DFT results

| formula | symmetry | system | functional | remark | conduction-band effective mass [mₑ] | experiment |
|---|---|---|---|---|---|---|
| TiZrS4 | P-4m2 | - | rSCAN | - | 0.19 | - |
| Pb2MgS2Se | Immm | - | revPBE | - | 0.24 | - |
| BiAsN2F2 | C2/c | - | PBE+D3(BJ) | doubtful: the k-points may have missed a band edge, or a crossing of bands | 0.80 | - |
| ScYSi2O7 | C2/m | ordered, space group C2, 67% unlike pairs | DFT-PBEsol | - | 1.94 | - |
| InPO4 | P3_121 | +4.5% shear, axes [1-100] and [11-20] | DFT-r2SCAN | - | 0.49 | - |
| InHF2 | P4/mmm | - | DFT-PBEsol | - | 0.28 | - |
| AlCuAsCl | R3m | -2.4% equibiaxial strain in (0001) | PBEsol+U | - | 0.22 | - |
| SnNaP | P6_3mc | +2% equibiaxial strain in (10-10) | AM05 | - | 0.27 | - |
| InAlY2N4 | I-4m2 | - | MS2 | doubtful | 0.40 | - |
| Hf3SnO8 | C2/m | at the lattice parameters of SnGe3O8 | DFT-PBE | doubtful: the cells may differ in a second way, such as a distortion that only some of them made, so their differences needn't come from the stated change | 0.56 | - |
| BiSbS3 | - | free-standing 2D crystal | DFT (LDA) | - | 0.14 | - |
| AlGa2ScO6 | R3 | ε = +2.4% along [0001], all other strain components zero | DFT-PBEsol | - | 0.36 | - |
| WHfO5 | Pmc2_1 | - | DFT (LDA) | - | 2.32 | - |
| Sn2HfPb3O9 | Cmmm | - | DFT-r2SCAN | doubtful | 0.32 | - |
| berlinite AlPO4 | P3_221 | at a pressure of 15 GPa | RPBE | - | 0.47 | - |
| Ge2In2O5 | P-3m1 | - | rev-vdW-DF2 | - | 0.18 | - |
| Al2InB2N5 | R3m | - | revPBE | - | 0.48 | - |
| SnZrGe4Si2O16 | Cm | - | DFT-PBEsol | - | 0.32 | - |
| In2Sc3N5 | I4/mmm | +1.5% equibiaxial strain in (110) | DFT-PBEsol | doubtful: the gap is so narrow that the bands may be inverted | 0.24 | - |
| Pb2SbNbO6 | Amm2 | +1.6% equibiaxial strain in (001) | DFT-PBEsol | - | 0.56 | - |
| GaAlCu2S4 | I-4 | - | DFT (LDA) | - | 0.15 | - |
| TiSrO3 | P4mm | - | GLLB-SC | - | 0.76 | TiSrO3 (Pm-3m): electron mass 1.8 mₑ (roughly, a density-of-states mass, at light doping, below 9 K, from the electronic specific heat, on Nb-doped single crystals) |
| Ga3AlN4 | P3m1 | +1% biaxial strain in the (0001) plane, other dimensions held | GLLB-SC | - | 0.23 | - |
| cubic perovskite YAlO3 | Pm-3m | - | optB88-vdW | - | 0.47 | - |